## SnNiSc (space group F4̄3m)
DFT (PBEsol) results
remark: without LO-TO splitting
highest optical phonon frequency at Γ: 228 cm⁻¹

## cubic zirconium trialuminide, at 12 GPa
HISS results
remark: without LO-TO splitting
highest optical phonon frequency at Γ: 390 cm⁻¹

## Mn2OsSi (space group F-43m)
HSE06 hybrid DFT results
remark: not the ground state; without LO-TO splitting
highest optical phonon frequency at Γ: 302 cm⁻¹

## CdZn3S3Te (space group P3m1)
DFT (PBEsol) results
remark: without LO-TO splitting
highest optical phonon frequency at Γ: 323 cm⁻¹

## AgNi (space group Pm-3m)
DFT-LDA results
remark: without LO-TO splitting
highest optical phonon frequency at Γ: 233 cm⁻¹

## MoNbSeTe₃ (space group P3m1), -3% (0001) biaxial strain
rVV10 results
remark: without LO-TO splitting
highest optical phonon frequency at Γ: 273 cm⁻¹

## TiLa₂SrO₆ (space group R3̄)
DFT (PBEsol) results
remark: without LO-TO splitting
highest optical phonon frequency at Γ: 656 cm⁻¹

## scheelite-type BaWO4 (space group I41/a)
DFT (PBEsol) results
remark: without LO-TO splitting
highest optical phonon frequency at Γ: 919 cm⁻¹
measured: highest zone-centre phonon = 926 cm⁻¹ (scheelite, single crystal, 300 K, Raman scattering)

## Cu3Au-type InNi₃, +1% uniaxial strain parallel to [110]
MACE-MPA-0 (machine-learned potential) results
remark: without LO-TO splitting
highest optical phonon frequency at Γ: 230 cm⁻¹

## AuRb₃SeS (space group R3c)
PET-OMAD-S (machine-learned potential) results
remark: without LO-TO splitting
highest optical phonon frequency at Γ: 333 cm⁻¹

## AgNb₂ (space group I4/mcm)
BEEF-vdW results
remark: without LO-TO splitting
highest optical phonon frequency at Γ: 267 cm⁻¹

## Cr3N (space group P6322), -4.5% biaxial strain in the (0001) plane
GAM results
remark: without LO-TO splitting
highest optical phonon frequency at Γ: 716 cm⁻¹